Calculated properties

Q: What does PBEsol give for LiMgAs in Pnma?
A: The density is 3.005 g/cm³, the mean distance to the nearest neighbour is 2.640 Å, the lattice constant a is 8.740 Å, the lattice constant b is 4.348 Å, the lattice constant c is 6.176 Å and the mean distance from the As site to its 8 nearest neighbours is 2.673 Å.

Task: estimate the revPBE result for an isolated sheet of ordered Sn0.5Ge0.5Te (isotropic in-plane strain of +4%).
Answer: hole mass (harmonic mean over directions) 0.230 m_e

Task: estimate the LDA result for Hf2GeSiO8 in I-4 (remark: doubtful).
Answer: hole mass (harmonic mean over directions) 1.421 m_e

Q: What does PBEsol give for In2GaAlO6 in R3 (applied [11-20]–[1-100] shear of +3%)?
A: The mean distance to the nearest neighbour is 1.959 Å, the shortest distance from Ga to its first shell of neighbours is 1.941 Å and the longest distance from Ga to its first shell of neighbours is 2.092 Å.

Q: What does MACE-MPA-0 (machine-learned potential) give for Mg4HfSnO8 in C2/m?
A: The lowest optical phonon at the zone centre (negative if imaginary) is 95.21 cm⁻¹.

Task: estimate the PBEsol result for CrVO4-III (ε_biax = +1.6% in the (010) plane) (remark: not the ground state).
Answer: magnetic moment 0.50 μB per atom

Q: What does PBE give for WMoS3Se in P3m1 (ε_biax = -1.5% in the (0001) plane)?
A: The calculated band gap is 0.76 eV.

Q: What does PET-OMat-S (machine-learned potential) give for Rb2Na2PCl in R-3m?
A: The elastic constant C11 is 16.90 GPa, the elastic constant C12 is 7.92 GPa, the elastic constant C13 is 4.42 GPa, the elastic constant C33 is 13.59 GPa and the elastic constant C44 is -0.95 GPa.

Q: What does PBE+U give for Co2InAsO6 in R3?
A: The magnetic moment is 0.00 μB per atom.

Q: What does LAK give for Mg3Ag2Te4 in P-43m?
A: The shear modulus (Hill average) is 15.72 GPa, the Young's modulus (Hill average) is 41.36 GPa, the elastic constant C11 is 50.49 GPa, the elastic constant C12 is 30.83 GPa and the elastic constant C44 is 21.53 GPa.

Task: estimate the PBEsol result for LiInO2 in P41212.
Answer: static dielectric constant 7.8

Q: What does TPSS give for orthorhombic-II ZrO2 (remark: doubtful: it includes the strain energy of another functional's geometry)?
A: The energy relative to the fluorite structure is 13.99 meV/atom.

Task: estimate the r²SCAN result for Sr2CaHf2O7 in I4mm (remark: doubtful: it includes the strain energy of another functional's geometry).
Answer: formation energy -3.58 eV per atom

Task: estimate the PBEsol result for IrCoSi2 in P21 (+1.2% biaxial strain in the (001) plane).
Answer: volume 12.2 Å³ per atom

Q: What does PBEsol give for Cr2Nb2C3Si in P3m1 (remark: doubtful)?
A: The density of states within about 0.4 eV of the Fermi level is 0.687 states/eV per atom, the spin polarisation near the Fermi level is 16.37 % and the largest spin moment on one atom is 1.364 μB.

Q: What does PBEsol give for MnAg in R-3m (remark: not the ground state)?
A: The formation energy is 0.46 eV per atom.

Task: estimate the AM05 result for an isolated sheet of SnSe2.
Answer: calculated smallest direct gap 1.080 eV

Task: estimate the PBE+D3(BJ) result for TiPtTe4 in P2/m (at 4 GPa).
Answer: magnetic moment 0.02 μB per atom

Task: estimate the LDA result for IrMn in P4/mmm (uniaxially strained by +3% along [110]) (remark: doubtful).
Answer: magnetic moment 0.39 μB per atom

Task: estimate the r2SCAN+D3(BJ) result for Al3B3N5P in P3m1 (at 2 GPa).
Answer: volume 9.5 Å³ per atom

Q: What does PW91 give for rocksalt YS?
A: The formation energy is -2.17 eV per atom.

Task: estimate the rev-vdW-DF2 result for InN.
Answer: shear modulus (Hill average) 50.71 GPa, Young's modulus (Hill average) 133.8 GPa, elastic constant C11 197.4 GPa, elastic constant C12 96.89 GPa, elastic constant C13 78.02 GPa and elastic constant C33 210.3 GPa
As measured, it has a C12 of 104 GPa (wurtzite, 300 K). As measured, InN (P63mc) has a C11 of 225 GPa (film, grazing-incidence inelastic x-ray scattering), a C13 of 108 GPa (film, grazing-incidence inelastic x-ray scattering) and a C33 of 265 GPa (film, grazing-incidence inelastic x-ray scattering).

Q: What does WC give for Ti3Se2O4 in C2?
A: The volume is 24.4 Å³ per atom.

Q: What does SevenNet-0 (machine-learned potential) give for MnFePtCo9 in P3m1 (ε_biax = +1% in the (0001) plane)?
A: The volume is 11.5 Å³ per atom.